[PBE] monoclinic InGaO3 (space group Cm, no. 8): cell length a = 12.53 Å, b lattice parameter = 3.226 Å, lattice parameter c = 6.445 Å, density ρ = 6.161 g/cm3, average nearest-neighbor distance ⟨d_NN⟩ = 1.977 Å, conventional-cell β = 105.8 degrees
[PBE+U] AgCoRhF6 (space group P42nm): formation energy from the elements = -1.85 eV atom⁻¹
[PBEsol] tetragonal GaAl2As3 (space group I-4m2, no. 119): lowest optical phonon frequency at Γ (imaginary shown as negative) = 78.06 cm⁻¹
[MS2] TiBr3, sheet (remark: doubtful: the run may have ended in a false, metastable or unconverged electronic or spin state): max. atomic spin moment m_s = 0.904 μB
[rSCAN] orthorhombic PtPdGe2 (space group Pmc2_1, no. 26): average volume per atom = 16.3 Å3/atom
[PET-OMAD-S (machine-learned potential)] tetragonal pentaniobium trisilicide (Nb5Si3) (space group I4/mcm, no. 140): formation energy from the elements = -0.73 eV atom⁻¹; vs measured: formation enthalpy -485.3 kJ/mol (298 K)
[r2SCANh] monoclinic lithium metaniobate (LiNbO3) (space group P2_1/c, no. 14), +3% uniaxial strain along [010]: computed minimum vertical band gap = 4.627 eV; vs measured: unstrained LiNbO3 (R3c): smallest direct gap 4.0 eV (single crystal, 298 K, direct transition)
[LAK] tetragonal HfVO4 (space group I-4m2, no. 119): net spin moment = 0.17 μB per atom
[PBEsol] monoclinic NbW2VSi5 (space group Cm, no. 8): formation energy from the elements = -0.35 eV atom⁻¹
[RPBE] cubic silver monochloride (AgCl) (space group F-43m, no. 216), +2% uniaxial strain along [110]: average volume per atom = 30.1 Å3/atom; vs measured: unstrained AgCl (Fm-3m): volume 21.33 Å³/atom (diffraction)
[PBEsol] Al2PAs (space group R-3m): incompressibility = 98 GPa
[PBE] monoclinic zirconium titanate (ZrTiO4) (space group P2/c, no. 13), +2% biaxial strain in the (010) plane: electron effective mass = 0.77 m0
[LDA] monoclinic GeSi2O6 (space group C2, no. 5), +0.8% uniaxial strain along [001]: strain energy E_s = 0.285 meV atom⁻¹, uniaxial stress (+ tensile, − compressive) = 0.884 GPa
[PBE+D4] wurtzite LiF (space group P63mc), at 6 GPa: average volume per atom = 9.0 Å3/atom; vs measured: LiF (Fm-3m) at ambient pressure: volume 8.17 Å³/atom (diffraction)
[PBEsol] rhombohedral NaCu3O2 (space group R-3m, no. 166) (remark: doubtful): low-frequency dielectric constant = 8.5
[rev-vdW-DF2] ScGe2SbTe5 (space group P3m1) (remark: doubtful): electron effective mass = 0.26 m0
[r2SCAN] rhombohedral thallium bismuth diselenide (TlBiSe2) (space group R-3m, no. 166), on the lattice of TlBiS2: average nearest-neighbor distance ⟨d_NN⟩ = 2.965 Å, mean distance d_avg of the 6 nearest atoms from the Se site = 3.021 Å
[GW (G0W0@PBE)] rhombohedral KO3Cl (space group R3m, no. 160), on the lattice of KO3Br: computed minimum vertical band gap = 8.738 eV; vs measured: unstrained KO3Cl (P21/m): band gap 8.0 eV (reflection and photoemission yield spectra)
[r2SCAN+rVV10] SiSn (space group P-3m1): average volume per atom = 26.7 Å3/atom
[PBE0] zinc-blende GaP (space group F-43m), on the lattice of AlP: computed bandgap = 3.01 eV; vs measured: unstrained GaP (F-43m): band gap 2.35 eV (an indirect gap, at 1.3 K)
[PBE] HfTiO4 (space group P21/m), -2.4% biaxial strain in the (010) plane (remark: doubtful): hole effective mass (harmonic mean over directions) = 1.835 m0
[PBEsol] monoclinic HfSn3O8 (space group P2, no. 3): mean distance d_avg of the 6 nearest atoms from the Sn site = 2.079 Å
[PBE] tetragonal SrFe3Ge (space group P4/nmm, no. 129): formation energy from the elements = 0.13 eV atom⁻¹
[PBE+D3] wurtzite indium monoarsenide (space group P6_3mc, no. 186): lowest optical phonon frequency at Γ (imaginary shown as negative) = 36.66 cm⁻¹
[PBEsol] AlBSb2 (space group R3m), at 3 GPa: average volume per atom = 22.5 Å3/atom
[PET-OMat-S (machine-learned potential)] ε-iron monosilicide (remark: without LO-TO splitting): highest-frequency Γ mode without LO–TO splitting = 467 cm⁻¹; vs measured: highest zone-centre phonon 436 cm⁻¹ (cubic B20, Raman scattering)
[HSE06@PBE] orthorhombic yttrium sesquioxide (Y2O3) (space group Pbcn, no. 60): computed bandgap = 6.20 eV; vs measured: Y2O3 (Ia-3): band gap 5.6 eV (approximate)
[PBEsol] tetragonal NaBr2F (space group P4/mmm, no. 123): formation energy from the elements = -1.31 eV atom⁻¹
[HSE06] InGaSe2 (space group P-6m2): computed minimum vertical band gap = 1.290 eV
[PBEsol] orthorhombic HfZr2O6 (space group Immm, no. 71), at 8 GPa: maximum distance from O to its first-shell neighbors = 2.174 Å, change in cell volume = -2.850 %
[PBE+U] rhombohedral K2LiCr3F12 (space group R-3m, no. 166): cell length a = 7.348 Å, lattice parameter c = 17.78 Å
[PBE] Hf5Ni9Si4P3 (space group P-6): max. atomic spin moment m_s = 0.000 μB